First-principles data

GeSi3O8 (P2/m, No. 10) by rigid-ion Morse (force field) -> V/N 8.6 A^3/atom
Cs2SrSnTe4 (I-42m) by r2SCAN -> V/N 43.5 A^3/atom
Cd4ZnS4Se (R3m, No. 160) by Stillinger-Weber (force field) -> V/N 24.4 A^3/atom
Na2H2ClF3 (Pm), +4.5% biaxial strain in the (001) plane by HSE06 -> V/N 16.0 A^3/atom
Cu3Sn (Pm-3m, No. 221) by r2SCAN -> V/N 14.0 A^3/atom; vs experimental value: Cu3Sn (Cmcm): volume = 14.29 Å³/atom (293 K, diffraction)
SnBi4S7 (P-3m1, No. 164) by rVV10 -> V/N 26.6 A^3/atom
Mg2CuInS4 (I-42m, No. 121) by PBEsol -> V/N 21.6 A^3/atom
SrMgHfPt2 (I-4m2, No. 119) by optB86b-vdW -> V/N 22.3 A^3/atom
Sc3Bi2Se (Immm, No. 71) by r2SCAN -> V/N 24.9 A^3/atom
NiCuSb2 (P-3m1, No. 164), (11-20) plane strained biaxially by -2% by rev-vdW-DF2 -> V/N 18.7 A^3/atom; vs experimental value: unstrained NiCuSb2 (P-3m1): volume = 18.26 Å³/atom (diffraction)
Ag3Sb (Pmmn, No. 59) by LDA -> V/N 18.3 A^3/atom; vs experimental value: volume = 19.03 Å³/atom (diffraction)
Ru2Ge3 (P-4c2), at 6 GPa by HSE06 -> V/N 14.6 A^3/atom; vs experimental value: Ru2Ge3 (P-4c2) at ambient pressure: volume = 14.76 Å³/atom (diffraction)
InGa3N3As (P3m1, No. 156) by HSE06 -> V/N 14.9 A^3/atom
SrCa3Sn2O8 (Pm) by r2SCAN -> V/N 13.5 A^3/atom
Co2C (Pnnm) by HISS -> V/N 8.5 A^3/atom; vs experimental value: volume = 9.38 Å³/atom (diffraction)
VAu3 (P4/mmm, No. 123) by mBEEF (remark: not the ground state; doubtful) -> V/N 15.9 A^3/atom